First-principles data

r²SCAN gives In5GaP4Sb2 in C222 an average volume per atom of 27.6 Å3/atom.
PBEsol gives Nb5Ti in Cmmm, No. 65 (at 7.5 GPa) an average volume per atom of 16.6 Å3/atom.
r²SCAN gives ZnMoTiHf in P4mm, No. 99 an average volume per atom of 17.0 Å3/atom.
PBEsol gives Ag2B in Fm-3m, No. 225 an average volume per atom of 14.1 Å3/atom.
HSE06 predicts that Sc2O2Se in P-3m1, No. 164 (-1% uniaxial strain along [0001]) has an average volume per atom of 14.3 Å3/atom.
HSE06 predicts that ordered ZnS0.25Se0.25Te0.5 in Cm, No. 8 (-3% uniaxial strain along [010]) has an average volume per atom of 24.8 Å3/atom.
r²SCAN gives NiK4P2S8 in P-1, No. 2 an average volume per atom of 26.1 Å3/atom.
r²SCAN predicts that BiLaO2Se in P21/m, No. 11 (+1.5% uniaxial strain along [001]) has an average volume per atom of 21.3 Å3/atom.
HSE06 predicts that Mn5Al2 in R-3m (remark: doubtful) has an average volume per atom of 16.2 Å3/atom.
r2SCAN-L predicts that Cd6S4TeSe in Cm, No. 8 has an average volume per atom of 27.6 Å3/atom.
SevenNet-0 (machine-learned potential) gives Ni2FeSe4 in C2/m, No. 12 an average volume per atom of 16.6 Å3/atom.
Stillinger-Weber (force field) predicts that ordered Hg0.8Zn0.2S in R3m, No. 160 has an average volume per atom of 23.9 Å3/atom.
PBEsol predicts that Be4PbSSe4 in I-4m2, No. 119 has an average volume per atom of 19.3 Å3/atom.
optB88-vdW gives MgPb2SSe2 in Imm2, No. 44 (-0.75% uniaxial strain along [100]) an average volume per atom of 26.2 Å3/atom.
PBEsol gives tetragonal TiPbO3 in P4mm, No. 99 (+1.5% uniaxial strain along [110]) an average volume per atom of 12.6 Å3/atom. As measured, unstrained TiPbO3 (P4mm) has a volume of 12.62 Å³/atom (298 K, diffraction).
r²SCAN gives double perovskite ReBa2LiO6 an average volume per atom of 13.4 Å3/atom.